Simulation summary

formula & symmetry & system & theory & result & measured \\
\hline
ScMnSi & P$\bar{6}$2m & ferromagnetic & DFT (PBEsol) & lattice constant a 6.463 Å; lattice constant c 3.754 Å; density 4.695 g/cm³; mean distance to the nearest neighbour 2.529 Å & ScMnSi (Fe2P type, P-62m): a = 6.551, c = 3.861 Å (X-ray diffraction), density = 4.44 g/cm³ (X-ray density, X-ray diffraction) \\
Si$_{8}$C$_{7}$Ge & Pm & uniaxial strain ∥ [010]: +0.75% & DFT (PBEsol) & longest distance from Ge to its first shell of neighbours 2.240 Å; mean transverse strain -0.131 % & - \\
KLiH2Te2 & Pm & - & DFT (PBE) & mean distance from the Li site to its 10 nearest neighbours 3.062 Å & - \\
LiBi2NbO6 & Pm & +3% biaxial strain in the (010) plane & DFT (PBEsol) & volume 16.6 Å³ per atom & - \\
CsPbSnCl$_{5}$ & Fmmm & - & MACE-MPA-0 (machine-learned potential) & lowest optical phonon at the zone centre (negative if imaginary) -60.20 cm⁻¹ & - \\
filled skutterudite LaFe$_{4}$P$_{12}$ & - & uniaxial strain ∥ [111]: -1.6% & DFT (PBE) & lattice constant a 7.822 Å; density 5.094 g/cm³; mean distance to the nearest neighbour 2.289 Å; shortest distance from P to its first shell of neighbours 2.239 Å; longest distance from P to its first shell of neighbours 2.376 Å; mean transverse strain 0.335 % & unstrained LaFe4P12 (Im-3): a = 7.831 Å (powder X-ray diffraction), density = 5.08 g/cm³ (X-ray density, X-ray diffraction) \\
Pb$_{2}$SrIrO$_{6}$ & Fm$\bar{3}$m & - & r²SCAN+rVV10 & density of states within about 0.2 eV of the Fermi level 0.591 states/eV per atom & - \\
Heusler TiAlRu2 & Fm-3m & - & DFT (PBE) & density 8.158 g/cm³; mean distance to the nearest neighbour 2.636 Å; lattice constant a 6.087 Å; mean distance from the Al site to its 8 nearest neighbours 2.636 Å & - \\